Simulation summary

1. Rh-Ru-Al compound RhRu2Al3 [P-3m1], on the lattice of RhNi2Al3: PBE density of states within about 0.2 eV of the Fermi level 0.486 states/eV per atom, Drude plasma energy (mean over directions) 5.891 eV, Drude plasma energy (in the basal plane) 6.005 eV, Drude plasma energy (along c) 5.656 eV, resistivity times mean free path, ρλ (mean over directions) 9.882 10⁻¹⁶ Ω m², resistivity times mean free path, ρλ (in the basal plane) 10.03 10⁻¹⁶ Ω m²
2. rock-salt GaN [Fm-3m], -4.5% biaxial strain in the (001) plane: LDA energy relative to the unstrained cell 57.19 meV/atom, mean in-plane stress, positive in tension -24.33 GPa
3. La2BiAlO6 (lanthanum bismuth aluminum oxide) [R-3]: SevenNet-l3i5 (machine-learned potential) bulk modulus 111 GPa
4. Hf-V compound HfV [P-6m2], at 20 GPa: AM05 net moment 0.00 μB/atom
5. Ta2O5 (tantalum oxide) [Pbam], +1.2% shear strain between [100] and [010]: PET-OMat-S (machine-learned potential) energy relative to the unstrained cell 0.149 meV/atom, shear stress 0.231 GPa
6. IrMoO5 [Amm2], +3% biaxial strain in the (001) plane: PBE density of states within about 0.2 eV of the Fermi level 0.344 states/eV per atom, energy relative to the unstrained cell 34.73 meV/atom, mean in-plane stress, positive in tension 13.31 GPa
7. moissanite-6H (SiC), +2% biaxial strain in the (10-10) plane: PBE hole mass (harmonic mean over directions) 0.620 m_e, energy relative to the unstrained cell 13.19 meV/atom, mean in-plane stress, positive in tension 9.973 GPa; vs observed: unstrained SiC (6H, P63mc): hole mass = 1 m_e (single overall value)
8. ZnPtF6 [R-3], +1% uniaxial strain along [11-20], other dimensions held: PBEsol (remark: doubtful) hole mass (harmonic mean over directions) 3.173 m_e
9. GeSi7 [R3], +2.4% biaxial strain in the (0001) plane, other dimensions held: PBEsol density of states within about 0.2 eV of the Fermi level 0.113 states/eV per atom, mean in-plane stress, positive in tension 4.609 GPa
10. TiMoCo6 [P-6m2], -2.4% biaxial strain in the (0001) plane: MACE-MPA-0 (machine-learned potential) volume 11.3 Å³/atom
11. ilmenite-type LiNbO3 [R-3], at 8 GPa: PET-OMAD-S (machine-learned potential) (remark: without LO-TO splitting) top optical phonon 778 cm-1; vs observed: LiNbO3 (R-3) at ambient pressure: highest zone-centre phonon = 738 cm⁻¹ (powder, Raman scattering)
12. AlScGaN3 [P3m1]: PET-OMat-S (machine-learned potential) shear modulus (Hill average) 124.4 GPa, Young's modulus (Hill average) 312.6 GPa, elastic constant C11 432.3 GPa, elastic constant C12 127.6 GPa, elastic constant C13 84.49 GPa, elastic constant C33 464.5 GPa
13. WMo3S7Te [P3m1], -2% biaxial strain in the (0001) plane: GFN1-xTB (tight binding) calculated smallest direct gap 1.128 eV
14. PbCdTe2 [P4/mmm]: PBEsol density 7.902 g/cm³, mean distance to the nearest neighbour 3.107 Å, lattice constant a 4.409 Å, lattice constant c 6.215 Å, mean distance from the Te site to its 6 nearest neighbours 3.114 Å
15. LuTaO4 (lutetium tantalum oxide) [P-4m2], at 2.5 GPa: PBEsol volume 10.7 Å³/atom; vs observed: LuTaO4 (P2/c) at ambient pressure: volume = 11.92 Å³/atom (diffraction)
16. Co-Al compound CoAl5 [P2/m]: PBE shortest distance from Co to its first shell of neighbours 2.558 Å, longest distance from Co to its first shell of neighbours 2.838 Å
17. GaAl2B3N6 [P3m1], +1.5% shear strain between [11-20] and [1-100]: r2SCAN hole mass (harmonic mean over directions) 0.728 m_e, energy relative to the unstrained cell 0.699 meV/atom, shear stress 1.789 GPa
18. InGaAlAs3 (indium gallium aluminum arsenide) [P3m1], +1.5% uniaxial strain along [11-20], other dimensions held: SevenNet-0 (machine-learned potential) energy relative to the unstrained cell 1.510 meV/atom, uniaxial stress, positive in tension 1.247 GPa
19. CdHgSeTe [R3m]: WC (remark: doubtful: it includes the strain energy of another functional's geometry) energy of formation -0.29 eV/atom
20. FeGaO3 (iron gallium oxide) [R32]: r2SCAN (remark: not the ground state) net moment 1.00 μB/atom; vs observed: FeGaO3 (orthorhombic Pc2_1n, Pna21): saturation moment per atom = 0.09 μB (ceramic, 5 K, vibrating sample magnetometry)
21. SrPbRu2O6 (strontium lead ruthenium oxide) [I-42m], -1% biaxial strain in the (110) plane: PBEsol net moment 0.28 μB/atom
22. MoP2 [C2/m]: SevenNet-0 (machine-learned potential) volume 14.7 Å³/atom
23. MoSn3S8 (molybdenum tin sulfide) [R-3m], -2.4% biaxial strain in the (11-20) plane: MACE-MPA-0 (machine-learned potential) volume 22.5 Å³/atom
24. CaZnAsI [R3m]: PBE bulk modulus 20 GPa